First-principles data

r2SCAN+rVV10, Reuss's bound at 300 K gives CsDyCdTe$_{3}$ [Cmcm] a Reuss-averaged bulk modulus B$_{R}$ at 300 K (r2SCAN+vdW) of 19.0 GPa.
r2SCAN+rVV10, Reuss's bound at 300 K gives ordered Mg$_{0.5}$Hg$_{0.25}$Cd$_{0.25}$S [I$\bar{4}$2m] a Reuss-averaged bulk modulus B$_{R}$ at 300 K (r2SCAN+vdW) of 60.1 GPa.
r2SCAN+rVV10, Reuss's bound at 300 K gives BaDyCuTe$_{3}$ [Cmcm] a Reuss-averaged bulk modulus B$_{R}$ at 300 K (r2SCAN+vdW) of 39.8 GPa.
In experiments on AlAs (F-43m), the bulk modulus is 75.3 GPa. r2SCAN+rVV10, Reuss's bound at 300 K gives aluminum arsenide a Reuss-averaged bulk modulus B$_{R}$ at 300 K (r2SCAN+vdW) of 76.0 GPa.
r2SCAN+rVV10, Reuss's bound at 300 K gives ZnGaAsS [R3m] a Reuss-averaged bulk modulus B$_{R}$ at 300 K (r2SCAN+vdW) of 74.2 GPa.
r2SCAN+rVV10, Reuss's bound at 300 K gives CaGeTe$_{2}$ [Pm] a Reuss-averaged bulk modulus B$_{R}$ at 300 K (r2SCAN+vdW) of 33.3 GPa.
r2SCAN+rVV10, Reuss's bound at 300 K predicts that HfBi$_{2}$ [Pnnm] has a Reuss-averaged bulk modulus B$_{R}$ at 300 K (r2SCAN+vdW) of 75.7 GPa.
r2SCAN+rVV10, Reuss's bound at 300 K gives sulvanite Cu$_{3}$NbTe$_{4}$ a Reuss-averaged bulk modulus B$_{R}$ at 300 K (r2SCAN+vdW) of 36.3 GPa.
r2SCAN+rVV10, Reuss's bound at 300 K gives InAl$_{2}$As$_{3}$ [Cc] a Reuss-averaged bulk modulus B$_{R}$ at 300 K (r2SCAN+vdW) of 70.0 GPa.
As measured, GeSe (Pnma) has a bulk modulus of 37.9 GPa. r2SCAN+rVV10, Reuss's bound at 300 K predicts that rhombohedral GeSe [R3m] has a Reuss-averaged bulk modulus B$_{R}$ at 300 K (r2SCAN+vdW) of 30.7 GPa.